First-principles data

We ran PBEsol+DMFT on Co7Cu (Fm-3m) and found that its largest long-lived d-shell local moment in the paramagnetic state is 0.915 μ_B, its highest instantaneous on-site magnetic moment of the d electrons is 1.643 μ_B and its quasiparticle mass enhancement 1/Z is 2.627. We ran HSE06 on TaLi7O6 (R3, rhombohedral) and found that its a-axis length is 5.517 Å, its c lattice constant is 14.57 Å, its theoretical density is 4.222 g/cm^3, its mean NN distance is 1.917 Å, its shortest O–neighbor distance in the first coordination shell is 1.857 Å and its longest O–X distance (X = first-shell neighbor) is 2.065 Å. We ran HSE06 on Mg3Hg2S4Se (R3m, rhombohedral) (+1.5% shear strain between [11-20] and [0001]) and found that its calculated minimum direct energy gap is 1.508 eV. We ran PBEsol on Al4Ga2N3P3 (Cm, monoclinic) and found that its heat of formation is -0.7 eV per atom. When NiVAs (Pnma, orthorhombic) (+3% uniaxial strain along [100], other dimensions held) is calculated with r²SCAN+SOC, the DOS within ~0.4 eV of EF is 0.622 states/eV per atom. We ran SevenNet-l3i5 (machine-learned potential) on Cu5Ag2 (I4/mmm, tetragonal) (started as Immm) and found that its heat of formation is 0.0 eV per atom. We ran PET-MAD-S 1.6 (machine-learned potential) on AlTi5 (Cmmm, orthorhombic) and found that its average volume per atom is 17 Å^3/atom. We ran r²SCAN+D3(BJ) on tellurium (Te) (R-3, rhombohedral) (at 1.5 GPa) and found that its effective mass of electrons is 0.10 m0. Experimentally, Te (P3121) at ambient pressure has an electron mass of 0.08 m_e (density-of-states). We ran PET-OMat-S (machine-learned potential) on Zn2Co3Ge (P-3m1, trigonal) and found that its heat of formation is -0.1 eV per atom. When barium dititanate (BaTi2O5) (C2/m, monoclinic) (at 4 GPa) is calculated with HSE06, the calculated energy gap is 3.3 eV. Measurements on BaTi2O5 (C2) find an optical gap of 3.4 eV (roughly, at an unstated temperature, from the optical absorption edge, on a single crystal). When Pt3Tl2SeS (R3m) is calculated with r2SCAN (remark: doubtful: it relaxed to a cell whose proportions differ from the given one's by over 8%; without LO-TO splitting), the highest Γ-point phonon frequency is 335 cm⁻¹. We ran HSE06 on FeSbTe (P21/c, monoclinic) and found that its a-axis length is 6.431 Å, its b-axis lattice constant is 6.345 Å, its c lattice constant is 6.452 Å, its theoretical density is 8.499 g/cm^3, its mean NN distance is 2.506 Å and its angle between the a and c axes of the conventional cell is 115.0 deg. Measurements on it find a density of 7.97 g/cm³ (arsenopyrite type, 298 K, X-ray density). We ran PBEsol+U on ZnKN3O6 (R3, rhombohedral) and found that its calculated minimum direct energy gap is 2.186 eV. When Nb3TeCl7 (P3m1) is calculated with r²SCAN+D3(BJ), the effective mass of electrons is 1.97 m0. When Sc6Mg2N (Fm-3m, cubic) is calculated with PET-MAD-S 1.6 (machine-learned potential), the bulk modulus is 67 GPa. We ran G0W0+BSE on KCs2HS2O8 (C2/m, monoclinic) and found that its exciton binding energy (lowest direct state) is 1.436 eV and its refractive index n at 589 nm with electron-hole interaction is 1.547.